Calculated properties

Experiment gives GaCuO2 (Pna21) a volume of 11.90 Å³/atom (293 K, diffraction). According to PET-OMat-S (machine-learned potential), wurtzite-derived β-GaCuO2 has a mean atomic volume of 12.3 Å^3/atom.
At the rigid-ion Morse (force field) level, Mn2Li14O9 (space group P-3, no. 147) (+2% isotropic strain within the (0001) plane) shows a mean atomic volume of 9.7 Å^3/atom.